Q: What does DFT-HSE06 give for a (010)-oriented surface of scandium(III) selenide [P2_1/m] (film 3.8 angstroms in thickness)?
A: The calculated E_g (direct) is 2.793 eV.
Experimentally, bulk Sc2Se3 (Fddd) has a band gap of 2.13 eV.

Q: What does DFT (LDA) give for a (100)-oriented surface of ordered Ga0.8Al0.2Sb [I-4m2] (film 8.7 angstroms in thickness)?
A: The calculated E_g (direct) is 0.534 eV.
As measured, Ga0.8Al0.2Sb (alloy, F-43m) has a band gap of 0.94 eV (300 K, cast ingot, p-type 8.6e17 to 2.8e18 cm-3, optical).

Task: estimate the DFT (LDA) result for strontium zinc oxide [Pnma].
Answer: calculated E_g (direct) 2.244 eV
Experimentally, SrZnO2 (Pnma) has a band gap of 3.95 eV (nanostructure, optical absorption edge).

Task: estimate the DFT-HSE06 result for Rb2AgPS4 [P-1].
Answer: calculated E_g (direct) 3.475 eV
Measurements on it find a band gap of 2.6 eV (298 K, diffuse reflectance).